Simulation summary

Q: What does r2SCAN meta-GGA give for high-temperature V3O5 (C2/c)?
A: The crystal density is 4.78 g cm⁻³, the energy relative to competing phases is -5 meV atom⁻¹, the cohesive energy per atom is 6.20 eV per atom and the density of states at the Fermi energy is 0.44 per eV per atom.
Measurements on V3O5 (low-temperature phase, P2/c) find a density of 4.72 g/cm³ (298 K, calculated from X-ray cell).

Task: estimate the r2SCAN meta-GGA result for Ir3Te8 (R-3).
Answer: computed bandgap energy 0.00 eV

Q: What does DFT (PBEsol) give for hexagonal As₃GeMgRh₆ (P6̄m2, hexagonal)?
A: The resistivity of a square wire of width 8 nm at room temperature is 82.5 μΩ·cm.

Task: estimate the Boltzmann equation in the hybrid HSE06, with Ir's mass set to 55 result for MnIrO4 (I41md) (temperature: 300, mass of: Ir, mass: 55.0) (remark: without scattering by spins).
Answer: κL along b at room temperature (BTE, HSE06, one element's mass modified) 51.88 W/(m K) and c-axis κL at room temperature (HSE06, phonon BTE, one element's mass modified) 77.67 W/(m K)

Q: What does r2SCAN meta-GGA give for monoclinic Ba₂MoO₆Sr (P2₁/c, monoclinic)?
A: The crystal density is 5.83 g cm⁻³, the energy relative to competing phases is -16 meV atom⁻¹ and the cohesive energy per atom is 5.72 eV per atom.

Q: What does r2SCAN+rVV10 give for Ce5Sb4As (I4/mmm)?
A: The crystal density is 6.46 g cm⁻³, the energy relative to competing phases is 24 meV atom⁻¹, the cohesive energy per atom is 5.01 eV per atom and the density of states at the Fermi energy is 0.55 per eV per atom.

Q: What does r2SCAN+rVV10 give for BiCuP2Se6 (R-3)?
A: The volume per atom is 25.2 A^3/atom.
In experiments on BiCuP2Se6 (P-31c), the volume is 24.57 Å³/atom (293 K, diffraction).

Task: estimate the HSE06 hybrid DFT result for Nd2C2S (C2/c) (remark: 4f moments left out).
Answer: net magnetic moment μ 0.00 Bohr magnetons per atom

Task: estimate the r2SCAN+rVV10 result for tetragonal CaO₂Y₂ (I4/mmm, tetragonal).
Answer: polarization contrast in reflectance at 1550 nm 42 points

Task: estimate the r2SCAN+rVV10 result for CaZn2P2 (P-3m1).
Answer: net magnetic moment μ 0.00 Bohr magnetons per atom

Q: What does Meep, on r2SCAN give for Al?
A: The dense L/S contrast of the mask is 93.9 % and the reticle-induced offset in best focus between two pitches is 19.3 nm.

Q: What does r2SCAN+rVV10 give for Y3Ni2Zn9 (Immm)?
A: The ΔHf is -0.37 eV per atom.

Q: What does r2SCAN meta-GGA give for tetragonal NNi₂ (P4/mmm, tetragonal)?
A: The net magnetic moment μ is 0.00 Bohr magnetons per atom.

Task: estimate the r2SCAN meta-GGA result for the (213̄0) hexagonal Ba₃CaGa₃ surface (P6₃/mmc, hexagonal).
Answer: specific surface energy 0.57 J/m^2

Q: What does Boltzmann equation in r2SCAN+U give for MgFeCrO4 (Imma) (remark: without scattering by spins)?
A: The κL,max/κL,min (r2SCAN+U, 300 K) is 1.11, the lattice thermal conductivity κl along the lowest-conductivity direction, calculated with r²SCAN+U at room temperature is 30.73 W/(m K) and the κl,avg (300 K, phonon BTE, r2SCAN+U) is 32.11 W/(m K).

Task: estimate the phonons at Γ and the response to a field (r2SCAN) result for Ag2Ga2Se3S (C2).
Answer: static dielectric constant used in AMSET 10.3 and effective polar optical phonon energy ħω_po 25 meV

Q: What does DFT (PBEsol) give for orthorhombic Ge₂Sc₇Te₂ (Imm2, orthorhombic)?
A: The ΔHf is -0.88 eV per atom.

Task: estimate the r2SCAN meta-GGA result for SrPd4Si2 (Cmmm).
Answer: incompressibility 110 GPa

Task: estimate the r2SCAN, for the best-conducting or the mean polarisation result for AlB2 (P6/mmm).
Answer: photon energy for an interband contribution of 1 to the imaginary permittivity (light polarized along the best-conducting direction or polarization-averaged) 3.80 eV and lowest plasmon energy (best-conducting or mean polarization) 3.10 eV

Task: estimate the r2SCAN meta-GGA result for tetragonal LaOPZn (P4/nmm, tetragonal).
Answer: lattice thermal conductivity along the most conductive direction at room temperature (BTE, r2SCAN) 10.03 W/(m K)

Task: estimate the r2SCAN meta-GGA result for tetragonal Cu₂NdSi₂ (I4/mmm, tetragonal).
Answer: volume per atom 16.4 A^3/atom

Task: estimate the HSE06 hybrid DFT result for orthorhombic F₅KRbSb (Cmcm, orthorhombic) (remark: without LO-TO splitting).
Answer: highest phonon wavenumber at q = 0 (without LO–TO splitting) 540 cm⁻¹

Task: estimate the r2SCAN, on the structure from HSEsol, of the electrons alone, at long wavelengths result for Tl2CdGeTe4 (I-42m).
Answer: refractive index from the r2SCAN meta-GGA 3.473 and r2SCAN birefringence 0.080

Task: estimate the r2SCAN meta-GGA result for tetragonal CeIr₂P₂ (P4/nmm, tetragonal).
Answer: elastic shear modulus 94 GPa and Young modulus 241 GPa